| crystal | symmetry | theory | formation energy [eV atom⁻¹] | observed |
|---|---|---|---|---|
| Cs2F6Pb | Fm-3m | r²SCAN+rVV10 | -2.67 | - |
| Lu2YPt2 | R-3 | r²SCAN | -1.14 | - |
| Bi5Cs7Sb6 | R-3m | r²SCAN+rVV10 | -0.41 | - |
| AgFeCl6 | R3 | r²SCAN+U+rVV10 | -0.67 | - |
| TaPt2 | I4/mmm | r²SCAN | -0.81 | - |
| AgSn2Te4Tm | Cmmm | HSEsol | -0.64 | - |
| Cs4ICl3 | P4/mmm | r²SCAN+rVV10 | -2.19 | - |
| ordered EuGa0.5Al1.5 | R-3m | r²SCAN | -0.47 | - |
| Ag3LiO6Ru2 | C2/m | PBE | -0.80 | - |
| ordered SrBr0.5Cl1.5 | Pn-3m | r²SCAN | -2.73 | - |
| BF4I2Na3 | P2_1 | PBE | -2.26 | - |
| Sr2FeNpO6 | P21/c | r²SCAN+U | -3.01 | - |
| CuGaMg | Imma | r²SCAN | -0.20 | - |
| Sc2NiSb2 | I-42d | PBE | -0.88 | - |
| Co5Fe4Ti | P4/m | r²SCAN | -0.24 | - |
| Al4Co5Si2 | Immm | r²SCAN | -0.47 | - |
| FeNiTi2 | Fm-3m | r²SCAN | -0.27 | FeNiTi2 (alloy, Pm-3m): formation enthalpy = -136.8 kJ/mol (300 K, solution calorimetry in liquid Al) |
| CrCm6O12 | R-3 | r²SCAN | -3.15 | - |
| AcB2Cl | Immm | r²SCAN+rVV10 | -1.26 | - |
| F6Pb2Sn | P4/nmm | r²SCAN | -2.50 | - |
| CoTe4Ti4 | I4/m | PBEsol | -0.66 | - |
| BeLiSb | P6_3mc | HSEsol | -0.35 | - |
| NaNi2S2 | P-3m1 | r²SCAN | -0.67 | - |
| Ca3I2Si | P-3m1 | r²SCAN+rVV10 | -1.02 | - |